Q: What does r²SCAN+SOC give for LaCmBr3Cl3 [P-6, #174] (+1.5% uniaxial strain along [11-20])?
A: The largest spin moment on one atom is 6.561 μB and the largest orbital moment on one atom, in size is 0.188 μB.

Task: estimate the r2SCAN result for TiPd2 [I4/mmm, #139] (at 15 GPa).
Answer: volume 14 Å³/atom

As measured, Li (Im-3m) has a bulk modulus of 11.1 GPa (polycrystal, 295 K, ultrasonic pulse-echo).
Task: estimate the MEAM (force field) result for hcp elemental lithium [P63/mmc, #194].
Answer: bulk modulus 14 GPa

Task: estimate the PBEsol result for high-pressure uranic oxide (+3.6% shear strain between [100] and [010]).
Answer: energy relative to the unstrained cell 5.856 meV/atom and shear stress 3.901 GPa

Q: What does HSE06 give for Cs2La2TeSe3 [P3m1] (+3% biaxial strain in the (11-20) plane, other dimensions held)?
A: The calculated smallest direct gap is 2.828 eV, the hole mass (harmonic mean over directions) is 0.684 m_e, the energy relative to the unstrained cell is 14.06 meV/atom and the mean in-plane stress, positive in tension is 1.878 GPa.

Task: estimate the TASK result for WHfS4 [P-6m2, #187].
Answer: calculated band gap 0.0 eV

Experiment gives BaZrO3 (Pm-3m) a volume of 14.73 Å³/atom (diffraction).
Task: estimate the PET-OMat-S (machine-learned potential) result for BaZrO3 [I4/mcm] (remark: doubtful).
Answer: volume 15 Å³/atom

Q: What does PBEsol give for Ti4NbCo5 [P4/mmm, #123] (at 12 GPa)?
A: The volume is 12 Å³/atom.

Q: What does HSE06 give for ordered Ga0.2Al0.8P0.2As0.8 [Imm2, #44] (on the lattice of InAl4PAs4)?
A: The calculated smallest direct gap is 2.109 eV.

Q: What does PBEsol give for Pb7S2SeTe4 [R3m, #160]?
A: The energy of formation is -0.4 eV/atom.

Task: estimate the r²SCAN+rVV10 result for ordered Sr0.5Ca0.5CuAl3 [Amm2, #38].
Answer: volume 19 Å³/atom

Task: estimate the r2SCAN result for CaInAlSe4 [I-4, #82] (+2% biaxial strain in the (100) plane).
Answer: hole mass (harmonic mean over directions) 1.198 m_e, energy relative to the unstrained cell 2.622 meV/atom and mean in-plane stress, positive in tension 0.738 GPa